First-principles data

According to PET-OMat-S+D3(BJ) (machine-learned potential), CuAl3P2Se2 in P-4m2 (remark: without LO-TO splitting) has a highest-frequency Γ mode without LO–TO splitting of 454 cm-1. According to r2SCAN meta-GGA, Rb2ZrCl2Br4 in C2/m (remark: without LO-TO splitting) has a highest-frequency Γ mode without LO–TO splitting of 305 cm-1. According to r2SCAN meta-GGA, PdAuZn in Cm (-2.25% biaxial strain in the (001) plane, other dimensions held) (remark: without LO-TO splitting) has a highest-frequency Γ mode without LO–TO splitting of 211 cm-1. At the HSE06+D3(BJ) level, Nb3S2 in I4/mmm (remark: doubtful: this method may have relaxed the cell to another structure than the given one; without LO-TO splitting) shows a highest-frequency Γ mode without LO–TO splitting of 341 cm-1. At the GAM level, H4SnNI3 in R3 (on the lattice of H4SnNBr3) (remark: without LO-TO splitting) shows a highest-frequency Γ mode without LO–TO splitting of 3461 cm-1. According to DFT (PBEsol), lithium niobate-type ZnGeO3 (+5.4% shear strain between [1-100] and [11-20]) (remark: without LO-TO splitting) has a highest-frequency Γ mode without LO–TO splitting of 720 cm-1. At the DFT-LDA level, Pb2MgSnSe4 in P2/m (remark: without LO-TO splitting) shows a highest-frequency Γ mode without LO–TO splitting of 194 cm-1. When Ga2O3 (corundum, R-3c) is measured, the highest zone-centre phonon is 686.7 cm⁻¹ (film, Raman scattering). According to r2SCAN meta-GGA, alpha-Ga2O3 (remark: without LO-TO splitting) has a highest-frequency Γ mode without LO–TO splitting of 699 cm-1. According to r2SCAN meta-GGA, ordered ZrMo0.5W0.5Ge2Si2 in C222 (remark: without LO-TO splitting) has a highest-frequency Γ mode without LO–TO splitting of 401 cm-1. According to HSE06 hybrid DFT, HfPt2Au in I4/mmm (-0.5% biaxial strain in the (001) plane) (remark: without LO-TO splitting) has a highest-frequency Γ mode without LO–TO splitting of 152 cm-1. At the DFT (PBEsol) level, Pb5SnS5Te in P3m1 (remark: without LO-TO splitting) shows a highest-frequency Γ mode without LO–TO splitting of 236 cm-1. According to MACE-MPA-0 (machine-learned potential), FeNi4 in Immm (remark: without LO-TO splitting) has a highest-frequency Γ mode without LO–TO splitting of 245 cm-1.